Simulation summary

Task: estimate the r2SCAN meta-GGA result for Re2S2SeTe in P3m1.
Answer: N(E) within ~0.2 eV of EF 0.566 states/eV per atom, spin polarization ratio near the Fermi energy 15.85 % and maximum local spin moment 0.646 Bohr magnetons

Task: estimate the PET-OMat-S (machine-learned potential) result for ordered LiTa0.5Nb0.5O3 in C2/m (uniaxially strained by +1.2% along [100]).
Answer: average volume per atom 13 Å³ per atom

Task: estimate the PBE+D3(BJ) result for VW2MoS8 in P-6m2.
Answer: ΔHf -1.0 eV per atom

Q: What does PET-OMat-S (machine-learned potential) give for PdPt2Ni in Pmmm?
A: The average volume per atom is 14 Å³ per atom.

Q: What does HSE06 hybrid DFT give for MnZnS2 in Cm (+2% equibiaxial strain in (010), other strain components zero)?
A: The net magnetic moment μ is 0.0 μB per atom.

Task: estimate the PET-OMAD-S (machine-learned potential) result for Si2CGe in P3m1 (+3% biaxial strain in the (0001) plane).
Answer: average volume per atom 16 Å³ per atom

Q: What does DFT (PBEsol) give for TaNb5AsP5 in Cm (shear strain of +0.75% between the [001] and [010] directions)?
A: The average nearest-neighbor distance is 2.519 Å, the smallest first-neighbour distance of phosphorus is 2.509 Å and the longest P–neighbour distance in the first coordination sphere is 2.556 Å.

Task: estimate the PET-OMat-S (machine-learned potential) result for ordered TiSi0.75Ge0.25 in C2/m.
Answer: average volume per atom 15 Å³ per atom

Task: estimate the DFT (PBEsol) result for CrN in I4/mmm ((001)-plane biaxial strain: -1.2%).
Answer: N(E) within ~0.4 eV of EF 0.653 states/eV per atom and maximum local spin moment 2.000 Bohr magnetons
Experiment gives unstrained CrN (orthorhombic antiferromagnetic, Pnma) an ordered moment of 2.36 μB (for Cr, neutron diffraction).

Q: What does PBEsol+SOC give for WMo2ReSe8 in Pmm2?
A: The N(E) within ~0.4 eV of EF is 0.230 states/eV per atom.

Q: What does DFT (PBEsol) give for Hf2ZrNbO8 in Pmm2 ((001)-plane biaxial strain: -1%)?
A: The total energy per atom referenced to zero strain is 4.383 meV/atom and the average in-plane stress (σxx + σyy)/2 (tensile > 0) is -6.257 GPa.

Q: What does r2SCAN meta-GGA give for Ca2NiSn2O7 in P-421m?
A: The net magnetic moment μ is 0.0 μB per atom.

Q: What does GW (G0W0 from PBE) give for ordered AgCl0.5Br0.5 in P3m1?
A: The calculated lowest direct bandgap is 2.299 eV.

Q: What does WC give for paraelectric LiNbO3 in R-3c (remark: doubtful: it includes the strain energy of another functional's geometry)?
A: The ΔHf is -2.7 eV per atom.
Experiment gives LiNbO3 (R3c) a formation enthalpy of -1338 kJ/mol.

Task: estimate the MACE-MPA-0 (machine-learned potential) result for MnPtNi in P3m1 (remark: not the ground state).
Answer: K0 151 GPa

Task: estimate the DFT (PBEsol) result for K2NiF4-type Sr2SnO4 in I4/mmm ((100)-plane biaxial strain: -2.4%).
Answer: lattice parameter c 12.25 Å, density 5.935 g cm⁻³, average nearest-neighbor distance 2.104 Å, smallest first-neighbour distance of strontium 2.316 Å, longest Sr–neighbour distance in the first coordination sphere 2.316 Å and εzz (z normal to the (100) plane) 1.431 %
Experiment gives unstrained Sr2SnO4 (K2NiF4 type, I4/mmm) a = 4.052, c = 12.58 Å.

Q: What does revPBE give for HfC in P63mc ((0001)-plane biaxial strain: -0.5%)?
A: The average volume per atom is 16 Å³ per atom.

Task: estimate the PET-MAD-S 1.6 (machine-learned potential) result for ordered Hf0.5Ti0.5O2 in P21/c (uniaxially strained by -1% along [100]).
Answer: average volume per atom 11 Å³ per atom

Task: estimate the revPBE result for ordered Hf0.75Ti0.25O2 in P-42m (fixed Hf3ZrO8 cell).
Answer: average electron effective mass 2.36 m_e

Task: estimate the DFT (PBEsol) result for 4H-Au (initial structure: P63/mmc).
Answer: density 19.28 g cm⁻³, average nearest-neighbor distance 2.865 Å, a 2.865 Å, lattice parameter c 9.547 Å and closest interatomic contact involving gold 2.865 Å
As measured, Au (fc cubic, Fm-3m) has a density of 19.3 g/cm³ (293 K).

Q: What does SevenNet-l3i5 (machine-learned potential) give for Mn6IrNiN2 in Fm-3m (remark: without LO-TO splitting)?
A: The highest Γ-point phonon frequency is 546 cm^-1.

Task: estimate the MACE-MPA-0 (machine-learned potential) result for FeMnSSe in R3m ((10-10)-plane biaxial strain: +2.4%).
Answer: average volume per atom 18 Å³ per atom

Task: estimate the DFT (PBEsol) result for Na3AlCSe in Ima2 ((001)-plane biaxial strain: +1%).
Answer: longest Se–neighbour distance in the first coordination sphere 3.251 Å and εzz (z normal to the (001) plane) -0.856 %

Q: What does r2SCAN meta-GGA give for SnSiO4 in P2 (+3% uniaxial strain along [100], other dimensions held)?
A: The average electron effective mass is 0.49 m_e.